Nb5Pd4As4 [I4/m] / DFT (r2SCAN) / cell volume per atom 16.2 Å³/atom; vs measured: volume = 15.89 Å³/atom (diffraction)
thenardite (Na2SO4) [Fddd] / DD-r2SCANH / E$_g$^dir − E$_g$ (DD-r2SCANH) 0.03 eV